BaPbZrNbO6 (space group I4/mmm)
functional: RPBE
DOS within ~0.4 eV of EF: 0.259 states/eV per atom

Cu2Al3 (space group C2/m), (010) slab, 4.4 Å thick layer
functional: PET-MAD-S 1.6 (machine-learned potential)
surface formation energy: 1.4 J m-2

Cs2O (cesium oxide) (space group Pnnm)
functional: DFT (PBEsol)
volume: 32 Å3/atom
expt.: Cs2O (R-3m): volume = 33.10 Å³/atom (diffraction)

Cd2Zn2SSe3 (space group Pm), neutral vacant selenium site (site 3 of 3), 32-atom host supercell, chemical potentials taken from the elemental phases
functional: DFT (r2SCAN)
formation enthalpy: 3.5 eV

Ga3AlN2P2 (space group Cm), (010) slab, 7.0 Å thick layer
functional: DFT (r2SCAN)
computed band gap Eg: 2.0 eV

GaAl2AsP2 (space group Imm2)
functional: MACE-MPA-0+D3(BJ) (machine-learned potential)
bulk modulus B: 93 GPa

TiPBr (space group P3m1)
functional: PET-OMat-S+D3(BJ) (machine-learned potential)
wavenumber of the lowest-lying optical phonon at the Brillouin zone centre (negative if imaginary): 110.4 cm^-1

GaAlPSb (space group R3m), (11-20) surface, 6.2 Å film
functional: HSE06@PBE
computed band gap Eg: 0.7 eV

TaMoN2 (space group P-3m1), neutral vacant molybdenum site, 36-atom host supercell, chemical potentials taken from the elemental phases
functional: MACE-MPA-0 (machine-learned potential)
formation enthalpy: 0.4 eV

Ta2O5 (tantalum pentoxide) (space group Cmmm), (010) slab, 19.5 Å thick layer
functional: DFT (PBEsol)
surface formation energy: 0.7 J m-2

Li2Mg3As2S (space group P4/mmm), substitutional silicon on the arsenic site, sublattice concentration 1/8
functional: DFT (PBE)
DOS within ~0.4 eV of EF: 0.214 states/eV per atom

K2Se3 (potassium triselenide) (space group Cmc2_1), (110) slab, 17.9 Å thick layer
functional: DFT-LDA
ionization potential: 4.4 eV